Within DFT-PBE, Nb1 S5 Ta1 (space group Pm) is found to have a volume of 24.7 Å³ per atom. Within PBE+D3(BJ), cubic BaCl2 (space group Fm-3m) is found to have a density of 3.577 g/cm³, a mean distance to the nearest neighbour of 3.155 Å, a lattice constant a of 7.286 Å and a shortest distance from Ba to another atom of 3.155 Å. When it is measured, a = 7.34 Å (fluorite). When BaCl2 (Pnma) is measured, the density is 3.9 g/cm³ (given as relative density). Within DFT-r2SCAN, Cs2Mn6O13 (space group C2/m) is found to have a net moment of 0.86 μB per atom. Within DFT-PBEsol, Au3 In2 Sn1 (space group C2/m) is found to have an energy of formation of -0.10 eV per atom. Ge2 Si3 Sn1 (space group P3m1) (+1.2% isotropic strain within the (0001) plane) was studied in DFT-PBEsol, where its lowest optical phonon at the zone centre (negative if imaginary) equals 52.40 cm⁻¹. Within DFT-PBEsol, YScTi2O7 (space group C2) is found to have a lattice constant a of 6.512 Å, a lattice constant b of 9.088 Å, a lattice constant c of 5.183 Å, a density of 3.758 g/cm³, a mean distance to the nearest neighbour of 1.887 Å and a β of the conventional cell of 100.2 °. Within DFT-PBEsol, ordered Hf$_{0.5}$Zr$_{0.25}$Ti$_{0.25}$O$_{2}$ (space group Pmm2) (+2% biaxial strain in (001), no Poisson relaxation) is found to have a theoretical band gap of 3.23 eV. Within DFT-PBE, B1 Co1 Ru1 (space group Fmmm) (with the lattice vectors of FeCoB) is found to have a mean distance to the nearest neighbour of 2.137 Å and a mean distance from the Ru site to its 15 nearest neighbours of 2.483 Å. zincblende cadmium telluride (space group F$\bar{4}$3m) was studied in DFT-PBE (remark: without LO-TO splitting), where its top optical phonon equals 132 cm⁻¹. Experimentally, it has a highest zone-centre phonon of 141 cm⁻¹ (Raman scattering). Within DFT-r2SCAN, La1 Nb2 O8 Y1 (space group P2) is found to have a lattice constant a of 5.198 Å, a lattice constant b of 5.576 Å, a lattice constant c of 5.410 Å, a density of 5.767 g/cm³, a mean distance to the nearest neighbour of 1.982 Å and a β of the conventional cell of 95.86 °. Within DFT (LDA), ordered FeS$_{0.75}$Te$_{0.25}$ (space group P4mm) (remark: doubtful: it includes the strain energy of another functional's geometry) is found to have an energy of formation of -0.55 eV per atom. Mo1 Re1 Te4 (space group C2/m) (under uniaxial strain of +2.4% in the [010] direction) was studied in optB88-vdW, where its density of states within about 0.4 eV of the Fermi level equals 0.427 states/eV per atom. Within DFT-PBEsol, wolframite-type MgWO4 (space group P2/c) (-0.8% biaxial strain in the (100) plane) (remark: without LO-TO splitting) is found to have a top optical phonon of 905 cm⁻¹. When unstrained MgWO4 (P2/c) is measured, the highest zone-centre phonon is 917 cm⁻¹ (Raman spectroscopy). Bi1 Li2 Nb1 O6 (space group R3) was studied in DFT (LDA), where its energy of formation equals -2.15 eV per atom. Al2 Ga1 O6 Y1 (space group R3) was studied in SevenNet-0 (machine-learned potential), where its elastic constant C44 equals 75.91 GPa, its Poisson's ratio (Hill average) equals 0.306, its longitudinal speed of sound in a polycrystal equals 7.531 km/s, its transverse speed of sound in a polycrystal equals 3.984 km/s and its elastic Debye temperature equals 608.4 K. Within HSEsol, an ultrathin sheet of ordered W$_{0.5}$Mo$_{0.5}$S$_{2}$ (-0.75% in-plane biaxial strain) is found to have an electron affinity of 3.76 eV. Within MACE-MPA-0 (machine-learned potential), ordered Sn$_{0.25}$Si$_{0.25}$Ge$_{0.5}$ (space group P$\bar{4}$m2) is found to have a bulk modulus of 57 GPa. Within DFT-PBEsol, Ti3Ni3Ge2Si (space group P-6) is found to have a volume of 13.3 Å³ per atom. lead iron tantalate (space group Fm$\bar{3}$m) was studied in DFT-PBEsol (remark: doubtful: the run may have ended in a false, metastable or unconverged electronic or spin state), where its volume equals 11.9 Å³ per atom. Within DFT-r2SCAN, double perovskite Sr$_{2}$NiTeO$_{6}$ (space group C2/m) (with the lattice vectors of Sr$_{2}$ZnTeO$_{6}$) is found to have a largest spin moment on one atom of 1.689 μB. Within PET-MAD-S 1.6 (machine-learned potential), ordered Si$_{0.5}$Ge$_{0.375}$Sn$_{0.125}$ (space group Pm) (+0.75% isotropic strain within the (100) plane) is found to have an energy relative to the unstrained cell of 1.450 meV/atom and a mean in-plane stress, positive in tension of 1.300 GPa. Within DFT-PBEsol, Cs2 Cu2 Se4 Ti1 (space group P4$_{2}$/mcm) (at 1 GPa) is found to have a change in volume of -2.801 %. Within DFT-PBE, Fe1 Mn1 Ni2 (space group Pmmm) (+1% isotropic strain within the (100) plane) is found to have a net moment of 1.88 μB per atom. Ba2BiSbO6 (space group Fm-3m) was studied in HSE06@PBE, where its theoretical smallest direct gap equals 4.002 eV. CuSbPCl (space group P3m1) (-0.75% biaxial strain in the (0001) plane) was studied in PBE+D3(BJ), where its volume equals 20.2 Å³ per atom. Within PET-OMAD-S (machine-learned potential), ordered Ta$_{0.25}$Nb$_{0.75}$ (space group Fm$\bar{3}$m) (+2% isotropic strain within the (001) plane) is found to have a volume of 17.8 Å³ per atom. GeSi3 (space group P2/m) (-0.8% biaxial strain in the (100) plane) was studied in DFT-r2SCAN (remark: without LO-TO splitting), where its top optical phonon equals 510 cm⁻¹. In the lab, Si0.75Ge0.25 (diamond-type random alloy, Fd-3m) shows a highest zone-centre phonon of 502 cm⁻¹ (film, 300 K, Raman scattering). Within DFT-PBE, Hf7 Sr1 (space group Pmm2) (+2.25% isotropic strain within the (001) plane) is found to have a volume of 25.0 Å³ per atom. Within DFT-r2SCAN, ordered NbTi$_{3}$Si$_{3.5}$Ge$_{0.5}$ (space group Pmmm) is found to have a longest distance from Ti to its first shell of neighbours of 2.940 Å. PbSiAs2 (space group R3m) was studied in PBE+D3(BJ), where its energy of formation equals 0.16 eV per atom. Within PET-OMAD-S (machine-learned potential), ilmenite-type magnesium metastannate is found to have a volume of 11.3 Å³ per atom. Within DFT-PBE, cubic perovskite barium titanium oxide (+1.2% isotropic strain within the (001) plane) is found to have a mean electron mass of 0.61 electron masses. In the lab, unstrained BaTiO3 (phase not stated) shows an electron mass of 10 m_e (smallest effective mass, slightly oxygen-deficient).